DFT results

[HLE17] Cr2BiTe6 in P-31m, magnetic ordering: ferromagnetic: density of states within about 0.4 eV of the Fermi level = 0.590 states/eV per atom, spin polarisation near the Fermi level = 7.07 %, largest spin moment on one atom = 3.542 μB
[r²SCAN] antiperovskite La3InN in Pm-3m, +3% biaxial strain in the (001) plane (remark: without LO-TO splitting): top optical phonon = 316 cm⁻¹
[HSE06+D3] C2H6N4Se2 in P2_1/c, under 1.5 GPa pressure: longest distance from H to its first shell of neighbours = 1.029 Å, change in volume = -7.718 %
[SOGGA] Cd2TeSO8 in P-4m2: volume = 27.1 Å³ per atom
[HSE] LiSn2Cl5 in P1, (001) plane strained biaxially by +3%, remaining dimensions unchanged: theoretical smallest direct gap = 3.566 eV
[GGA-PBEsol] AlSi4Mo5 in P4/mmm: theoretical band gap = 0.00 eV
[r²SCAN+D3(BJ)] Ga3Al5N7Sb in P3m1: theoretical band gap = 0.00 eV
[r²SCAN+D3(BJ)] C4Br2F6Te in C2/c: volume = 18.3 Å³ per atom
[GGA-PBEsol] Zr3Ta2AlC2 in P3m1 (remark: without LO-TO splitting): top optical phonon = 641 cm⁻¹
[MACE-MPA-0 (machine-learned potential)] IrCu4Al5 in C2/m: volume = 14.3 Å³ per atom
[GGA-PBEsol] Sn3Si5C6Ge2 in P3m1, +0.8% biaxial strain in the (0001) plane: density of states within about 0.4 eV of the Fermi level = 0.135 states/eV per atom
[r²SCAN+D3(BJ)] AlSbSe in P2_1/m: hole mass (harmonic mean over directions) = 0.963 m_e, shear modulus (Hill average) = 12.79 GPa, Young's modulus (Hill average) = 31.55 GPa, Poisson's ratio (Hill average) = 0.233
[vdW-DF-cx] Sc3NiGa3Ge2 in P-62m: volume = 16.8 Å³ per atom
[BEEF-vdW] Ta2MnPt9 in P4/mmm: energy of formation = -0.58 eV per atom
[B1WC] Cd5HgS3TeSe2 in Cm: theoretical band gap = 1.01 eV
[AM05] Zr2BAs in Cmcm (remark: doubtful: it includes the strain energy of another functional's geometry): energy of formation = -0.83 eV per atom
[GGA-PBEsol] Ca3Mg6Sb2NAs3 in P31m: volume = 23.7 Å³ per atom
[vdW-DF-C09] Ir3Ni2Cu in P4mm (remark: doubtful: it includes the strain energy of another functional's geometry): energy of formation = 0.11 eV per atom
[SCAN+rVV10] ScLiHfSe4 in Imma (remark: doubtful: it includes the strain energy of another functional's geometry): energy of formation = -1.66 eV per atom
[r²SCAN] H-type lanthanum pyrosilicate, uniaxial strain ε = +1.5% along [010]: lattice constant a = 6.807 Å, lattice constant b = 6.977 Å, lattice constant c = 12.48 Å, density = 5.037 g/cm³, mean distance to the nearest neighbour = 1.765 Å, shortest distance from Si to its first shell of neighbours = 1.600 Å [expt.: La2Si2O7 (P-1): a = 6.811, b = 6.866, c = 12.502 Å (single crystal, single-crystal diffraction, on the paper's own axes); unstrained La2Si2O7 (type G (pseudo-orthorhombic, P21/n), P21/c): density 4.61 g/cm³ (powder, 293 K, pycnometer)]
[GGA-PBEsol] In4NAs3 in Pmm2: volume = 24.4 Å³ per atom
[GW (G0W0 from r²SCAN)] RbYIn2I6 in R3: theoretical band gap = 4.34 eV
[LDA (VWN)] HfTi2Cr2N5 in R3m: net moment = 0.43 μB per atom
[GGA-PBEsol] NbO2 in P21/c: volume = 11.5 Å³ per atom [expt.: NbO2 (I41/a): volume 11.68 Å³/atom (diffraction)]